rhombohedral sodium metatantalate in R3c; r²SCAN; formation enthalpy: -2.9 eV/atom; vs lab value: NaTaO3 (orthorhombic perovskite, Pnma): formation enthalpy -1378 kJ/mol, or -2.856 eV/atom (powder, 298 K, oxide melt solution calorimetry with thermochemical cycle)